At the Boltzmann equation in PET-OMAD, on a structure that the potential relaxed and DFT didn't level, orthorhombic CuNaO₂ (space group No. 63) (temperature: 300) shows a mean lattice thermal conductivity at 300 K by the Boltzmann equation in a learned potential of 5.31 W/(m K), a lattice thermal conductivity in its best direction at 300 K by the Boltzmann equation in a learned potential of 10.70 W/(m K), a lattice thermal conductivity in its worst direction at 300 K by the Boltzmann equation in a learned potential of 2.25 W/(m K), a ratio of the best direction's lattice thermal conductivity to the worst's at 300 K by the Boltzmann equation in a learned potential of 4.76, a mean lattice thermal conductivity with one isotope of each element at 300 K by the Boltzmann equation in a learned potential of 5.34 W/(m K) and a mean width of the phonons, as a share of their frequency, at 300 K by the Boltzmann equation in a learned potential of 4.1 %. At the DD-r²SCANH with spin-orbit coupling level, RbLaO2 (space group R-3m) shows an excess of the least direct gap over the band gap by DD-r2SCANH of 0.00 eV. At the r²SCAN+rVV10 level, MgMoTeO6 (space group P21212) shows a formation energy of -2.05 eV/atom. At the HSE06 level, triclinic Li₄TeO₅ (space group No. 2) shows a magnetic moment of 0.00 μB/atom. According to r²SCAN+rVV10, PbSnSe2 (space group Pmn21) has a calculated band gap of 0.98 eV. At the r²SCAN+rVV10 level, monoclinic ZrCu₂Ba₂S₅ (space group No. 12) shows a static dielectric constant of 24.0. At the r2SCAN level, tetragonal Cd₂SiO₄ (space group No. 121) (temperature: 300, carriers: electrons, doping: 19) shows an electronic permittivity, as AMSET was given it of 3.1, a static permittivity, as AMSET was given it of 7.2, a polar phonon's effective energy of 42 meV and a longitudinal modulus, as AMSET was given it of 118 GPa. At the r2SCAN level, tetragonal Rh₅TiScP₂ (space group No. 123) (wavelength: 405, thickness: 10) shows a least plasma energy over polarisations of 2.87 eV, a reflectance at 405 nm of 59 %, a plasmonic quality −ε1/ε2 at 405 nm of 0.25, a lightness L* of 82, a redness a* of 1 and a yellowness b* of 0.00. In experiments on BaBr2 (Pnma), the volume is 33.90 Å³/atom (diffraction). According to r²SCAN+rVV10, orthorhombic BaBr₂ (space group No. 61) has a volume of 37.2 Å³/atom. According to r2SCAN, cubic Ga₇Pt₃ (space group No. 229) has a width of the hyperbolic range of photon energy of 0.00 eV, a chroma C* of 5, a lightness L* of 79, a redness a* of -2, a yellowness b* of 5 and a least plasma energy over polarisations of 4.98 eV. At the PBE level, cubic RhYH₃ (space group No. 221) shows a density of 6.59 g/cm³, an energy above competing phases of -70 meV/atom, a cohesive energy of 3.91 eV/atom and a states at Fermi level of 0.33 per eV per atom. At the PBEsol level, hexagonal Sc₂NS (space group No. 194) shows a resistivity at 300 K of a square wire 8 nm wide of 23.3 μΩ cm.